At the PBE level, BiNbSe4 (No. 65) shows a Fermi-level density of states of 0.248 states/eV per atom.
At the PBE0@PBE level, Ga3AlP3As (No. 38) (+2.4% strain along [100], no Poisson relaxation) shows a calculated minimum direct band gap of 2.514 eV.
At the PBE level, MgAg2In (No. 225) shows an atomic volume of 19.4 Å³/atom.
According to r²SCAN, TiRuIrAl (P4mm) (+1.2% biaxial strain in the (110) plane) has a strain energy of 5.083 meV atom⁻¹ and a mean in-plane stress (negative in compression) of 5.254 GPa.
At the PBE level, ZrTa (No. 164) shows a near-Fermi-level density of states (DOS, window half-width ≈ 0.2 eV) of 1.461 states/eV per atom and a mean carrier speed at the Fermi energy of 3.006 10⁵ m/s.
According to PET-OMAD-S+D3(BJ) (machine-learned potential), CuAu-ordered InGaSb2 has an atomic volume of 30.3 Å³/atom.
According to PBE, Sc2InGaO6 (No. 146) (-2.25% biaxial (0001) strain at constant perpendicular cell length) (remark: doubtful) has a directionally averaged hole effective mass (harmonic mean) of 2.034 m_e.
At the PBE level, CaTiFe4 (No. 216) (remark: doubtful) shows a calculated electronic band gap of 0.00 eV.
According to PBEsol, WO3 (Pm-3m) (+0.75% biaxial strain in the (001) plane) has a strain energy of 3.230 meV atom⁻¹ and a mean in-plane stress (negative in compression) of 4.950 GPa.
According to PBEsol+D3(BJ), Sn4S5Se3 (No. 156) has a me* of 0.31 m_e.
At the PBEsol level, inverse perovskite Sr3PbO shows an enthalpy of formation of -1.52 eV/atom.
At the PBE level, SrRuO3 (No. 12) shows an enthalpy of formation of -1.79 eV/atom.
At the GW (G0W0 from PBE) level, zinc-blende ZnS (No. 216) shows a calculated minimum direct band gap of 3.133 eV. Measurements on it find a band gap of 3.8 eV (cubic, single crystal).
At the PBEsol level, TaN (P63/mmc) shows a volumetric mass density of 15.24 g cm⁻³, a mean nearest-neighbor separation of 2.222 Å, a length of lattice vector a of 2.892 Å, a length of lattice vector c of 5.864 Å and a minimum Ta–neighbor distance d_min of 2.222 Å. In experiments on TaN (P63/mmc), a = 3.048, c = 4.918 Å (diffraction). In experiments on TaN (hexagonal, P-62m), the density is 14.1 g/cm³ (directly measured, not X-ray density).
At the r²SCAN level, HfMn6Ga6 (No. 191) (in the unit cell of HfMn6Sn6) shows a near-Fermi-level density of states (DOS, window half-width ≈ 0.4 eV) of 0.594 states/eV per atom, a spin polarisation in the vicinity of the Fermi level of -29.00 % and a largest single-site spin moment (m_max) of 3.627 Bohr magnetons.
According to MACE-MPA-0+D3(BJ) (machine-learned potential), ScTiTaO6 (No. 102) has an atomic volume of 11.5 Å³/atom.